Calculated properties

optB88-vdW run on TaWS4 [P-6m2] finished: formation energy per atom = -1.16 eV atom⁻¹
PBE+D3(BJ) run on WMoS3Te [P3m1], -1.5% biaxial strain in the (0001) plane finished: (0001) out-of-plane strain = 0.526 %
SevenNet-l3i5 (machine-learned potential) run on YCd4AsO4 [P4/mmm] finished: C44 = 21.27 GPa, polycrystalline Poisson's ratio ν (Hill average) = 0.342, longitudinal acoustic velocity (polycrystalline average) = 4.287 km s⁻¹, isotropic aggregate V_S = 2.101 km s⁻¹, θ_D from the mean sound velocity = 271.6 K
DFT (PBEsol) run on GaGeInO4 [R3m] finished: electron effective mass = 0.26 m_e
DFT (PBE) run on BaSrZr2O6 [P4/mmm], +4.5% shear strain between [100] and [001] (remark: doubtful) finished: m_h* (harmonic average over directions) = 1.230 m_e
PET-OMat-S (machine-learned potential) run on AgAlTe2 [Pm] finished: V/N = 28.5 Å³ per atom [measured: AgAlTe2 (I-42d): volume 29.31 Å³/atom (diffraction)]
DFT (PBE) run on CoSb2S4, sheet finished: workfunction = 4.79 eV
PBE0 run on rock-salt BaSe [Fm-3m], +3.6% uniaxial strain along [111], other dimensions held finished: calculated minimum direct band gap = 3.826 eV [measured: unstrained BaSe (NaCl type, Fm-3m): smallest direct gap 3.66 eV (single crystal, 2 K, direct gap at X point)]
DFT (PBE) run on NbMoO5 [Amm2], on the lattice of VMoO5 (remark: doubtful) finished: DOS within ~0.2 eV of E_F = 0.263 states/eV per atom
DFT (r2SCAN) run on double perovskite Ca2TiSiO6, +3% biaxial strain in the (001) plane finished: electron effective mass = 1.19 m_e
RPBE run on CrFePt2Cd2 [R3m] (remark: not the ground state) finished: net magnetic moment μ = 1.25 μB/atom
DFT (PBEsol) run on GeSi7 [C2/m] finished: V/N = 20.4 Å³ per atom
DFT (PBEsol) run on SnSiO4 [Cmmm] finished: lowest optical phonon frequency at Γ (imaginary shown as negative) = 134.9 cm^-1, average high-frequency dielectric constant = 4.078, mean long-wavelength refractive index = 2.019
DFT (PBE) run on ScN [Fm-3m], on the lattice of InN finished: compression modulus = 115 GPa [measured: ScN (Fm-3m): bulk modulus 221 GPa (powder, synchrotron XRD in a diamond anvil cell to 53.9 GPa)]
PET-OMAD-S (machine-learned potential) run on Na3BiSe4 [I-43m] finished: compression modulus = 23 GPa
MACE-MPA-0 (machine-learned potential) run on Pb2ZrSnO6 [I4mm], +0.5% biaxial strain in the (001) plane finished: V/N = 14.8 Å³ per atom